Simulation summary

## Pd8SnGe (C2/m)
DFT (PBEsol) results
cell volume per atom: 16.3 Å³ per atom

## GeSi₂ (#74), (001) in-plane biaxial strain of -1%
GFN1-xTB (tight binding) results
cell volume per atom: 22.5 Å³ per atom

## RbLiTeF₆ (#149)
r2SCAN meta-GGA results
cell volume per atom: 17.8 Å³ per atom

## Au₂InGaO₄ (#187)
r2SCAN meta-GGA results
cell volume per atom: 13.3 Å³ per atom

## ZnIn₂SnO₆ (#146), uniaxially strained by +2.4% along [0001]
r2SCAN meta-GGA results
cell volume per atom: 12.2 Å³ per atom

## NbSn₂PtS₈ (#10)
r2SCAN+D3(BJ) results
cell volume per atom: 21.7 Å³ per atom

## SnSiGe2 (P3m1), at 1.5 GPa
PBEsol+SOC results
cell volume per atom: 24.4 Å³ per atom

## BaMgAs₂ (#187)
vdW-DF3-opt1 results
cell volume per atom: 27.7 Å³ per atom

## wurtzite SiGe, (0001) in-plane biaxial strain of -2.4%
PET-OMat-S (machine-learned potential) results
cell volume per atom: 21.1 Å³ per atom

## VFeF₆ (#148), (0001) in-plane biaxial strain of -2%
MACE-MPA-0 (machine-learned potential) results
cell volume per atom: 14.5 Å³ per atom

## LiCaCoH6 (F-43m)
DFT-LDA results
cell volume per atom: 8.0 Å³ per atom

## SrCo3Ga2 (P6/mmm)
DFT (PBEsol) results
cell volume per atom: 15.1 Å³ per atom

## CsKWO₂F₄ (#8), (001) in-plane biaxial strain of +1.5%
r2SCAN meta-GGA results
cell volume per atom: 18.4 Å³ per atom

## Pd₄AuIn (#12), at p = 9 GPa
r2SCAN meta-GGA results
cell volume per atom: 15.3 Å³ per atom

## TiMo₂Pt₂Al₃ (#99)
r2SCAN+SOC results
cell volume per atom: 15.1 Å³ per atom

## NaH₂N (#8)
HSE06 hybrid DFT results
cell volume per atom: 9.9 Å³ per atom
experiment: NaH2N (Fddd): volume 11.79 Å³/atom (diffraction)

## MgScGe₂ (#123)
r2SCAN meta-GGA results
cell volume per atom: 18.4 Å³ per atom

## InGa7Se6S2 (P3m1)
MACE-MPA-0+D3(BJ) (machine-learned potential) results
cell volume per atom: 24.6 Å³ per atom

## BaSnTe2 (P4/mmm)
r2SCAN meta-GGA results
cell volume per atom: 38.8 Å³ per atom

## K₂GaF₅ (#123)
r2SCANh results
cell volume per atom: 16.8 Å³ per atom

## Cd₄S₂SeTe (#160), uniaxially strained by -0.75% along [11̄00]
PET-OMAD-S (machine-learned potential) results
cell volume per atom: 27.7 Å³ per atom

## Hg₂Mg₂Se₃Te (#115)
DFT (PBEsol) results
cell volume per atom: 28.8 Å³ per atom

## Nb2Pd (Fmmm), -1% biaxial strain in the (100) plane
DFT (PBEsol) results
cell volume per atom: 16.3 Å³ per atom

## RbLiH₂I₄ (#23)
DFT (PBEsol) results
cell volume per atom: 33.0 Å³ per atom

## KMgPCl₆ (#149)
r2SCAN meta-GGA results
cell volume per atom: 27.3 Å³ per atom

## Sr₂Au₃Ga (#25)
r2SCAN meta-GGA results
cell volume per atom: 25.3 Å³ per atom

## gamma-KNO₃, (101̄0) in-plane biaxial strain of +1%
CHGNet 0.3.0 (machine-learned potential) results
cell volume per atom: 16.8 Å³ per atom
experiment: unstrained KNO3 (R3m): volume 15.04 Å³/atom (123 K, diffraction)

## Ag₃PdNi (#10), at p = 16 GPa
r2SCAN meta-GGA results
remark: doubtful
cell volume per atom: 14.0 Å³ per atom

## GeSiO₄ (#65), (001) in-plane biaxial strain of -1%
MACE-MPA-0+D3(BJ) (machine-learned potential) results
cell volume per atom: 8.6 Å³ per atom

## Cd4TeS3 (P-43m)
DFT (PBEsol) results
cell volume per atom: 26.9 Å³ per atom

## CaZnGa₂ (#166)
PET-OMAD-S (machine-learned potential) results
cell volume per atom: 20.4 Å³ per atom

## TlF (P4/nmm)
DFT-LDA results
cell volume per atom: 18.9 Å³ per atom
experiment: volume 21.91 Å³/atom (diffraction)